Calculated properties

Within PBEsol, WVSi₃C₅ in P3m1, trigonal is found to have an E_f of 0.11 eV atom⁻¹. Within MS1, FeCo₄Ni₄ in I4/mmm, tetragonal is found to have a DOS within ~0.2 eV of EF of 0.954 states/eV per atom, a spin polarization ratio near the Fermi energy of -69.63 % and a maximum spin magnetic moment on a single atom of 2.834 μB. Within MACE-MPA-0 (machine-learned potential), orthorhombic tridymite (SiO₂) in C222₁, orthorhombic ((010) biaxial strain, ε = +0.8%) is found to have an atomic volume of 16.0 Å3/atom. When unstrained SiO2 (C2221) is measured, the volume is 15.08 Å³/atom (diffraction). Within AM05, Ni3Ga in I4/mmm (-1.5% uniaxial strain along [110]) is found to have an avg. Fermi velocity vF of 1.870 10⁵ m/s. BaBi₂ in Fd3̄m, cubic was studied in MACE-MPA-0 (machine-learned potential), where its Debye temperature from elastic wave velocities equals 78.38 K. CdSnSTe in I4̄m2, tetragonal was studied in PET-OMat-S (machine-learned potential), where its E_f equals -0.32 eV atom⁻¹. SrNiYTaO₆ in F4̄3m, cubic was studied in HSE06, where its crystallographic density Dx equals 6.983 g cm⁻³, its mean nearest-neighbour distance equals 2.119 angstrom, its unit-cell parameter a equals 7.869 angstrom and its ⟨dNN⟩ (Ni site, 6-fold coordination) equals 1.985 angstrom. Within N12, MoPd₂ in Cmcm, orthorhombic is found to have an atomic volume of 14.7 Å3/atom. Within HSE06, Cs₂SrS₂O₈ in R3̄m, rhombohedral (remark: doubtful: two programs disagree under PBEsol) is found to have a c of 23.57 angstrom. Within LDA, ZrTeSe₄ in C2/m, monoclinic ((100) biaxial strain, ε = +1.5%) (remark: doubtful: the gap is so narrow that the bands may be inverted) is found to have a conduction-band effective mass of 0.08 m₀. Within TM, Sc₆TeO₁₂ in R3̄, rhombohedral (at p = 4 GPa) is found to have a lowest photon energy hν with α ≥ 10 μm⁻¹ of 4.907 eV, a reflectance at 589 nm of 14.29 %, a n(589 nm) of 2.215, an optical extinction coefficient at a wavelength of 589 nm of 0.000, a n(193 nm) of 2.748 and an optical extinction coefficient at a wavelength of 193 nm of 1.244. Within HISS, TiCoNi₂Ge₂ in P4mm, tetragonal is found to have a DOS within ~0.2 eV of EF of 0.290 states/eV per atom, a spin polarization ratio near the Fermi energy of -30.44 % and a maximum spin magnetic moment on a single atom of 2.451 μB. 2H-TaSe₂ in P6₃/mmc, hexagonal (+2.4% strain along [11̄00], no Poisson relaxation) was studied in r²SCAN, where its calculated E_gap equals 0.00 eV. Measurements on unstrained TaSe2 (P63/mmc) find a band gap of 0 eV (a metal, no gap). Within PBEsol, a sheet of HfSn2S6 is found to have a CBM depth below vacuum of 5.61 eV. Within PET-MAD-S 1.6+D3(BJ) (machine-learned potential), SnS2 in R-3m (+1.5% biaxial strain in the (10-10) plane, other dimensions held) is found to have an energy relative to the unstrained structure of 2.968 meV/atom and a ⟨σ∥⟩ (tension positive) of 1.302 GPa. Within PBEsol, RbZn₄As₃ in P4/mmm, tetragonal ((001) biaxial strain, ε = -0.5%) is found to have an atomic volume of 21.7 Å3/atom. Experimentally, unstrained RbZn4As3 (P4/mmm) has a volume of 22.52 Å³/atom (200 K, diffraction). VTaO₄ in P2/c, monoclinic was studied in PBEsol, where its E_f equals -2.64 eV atom⁻¹. Rb₂MnCl₆ in Fm3̄m, cubic (noncollinear tetrahedral spin configuration) was studied in HSE06, where its calculated E_gap equals 2.29 eV. PuAl₃ in Pm3̄m, cubic was studied in HSE06 (remark: doubtful: the cells may be in different spin or electronic states, so their differences needn't come from the stated change), where its DOS within ~0.4 eV of EF equals 0.541 states/eV per atom and its maximum spin magnetic moment on a single atom equals 5.054 μB. Ag₂Cu₅ in R3̄m, rhombohedral was studied in HSE06, where its atomic volume equals 13.8 Å3/atom. Zr6CuP2 in P-62m was studied in TM, where its DOS within ~0.2 eV of EF equals 0.928 states/eV per atom. Within BEEF-vdW, TaRh₂ in Immm, orthorhombic is found to have a DOS within ~0.2 eV of EF of 1.128 states/eV per atom and an avg. Fermi velocity vF of 3.014 10⁵ m/s. Within r²SCAN, SrMgAuSi2 in I-4m2 is found to have an atomic volume of 20.4 Å3/atom. Within LDA, Sr₂TcO₄ in I4/mmm, tetragonal is found to have a DOS within ~0.2 eV of EF of 0.302 states/eV per atom.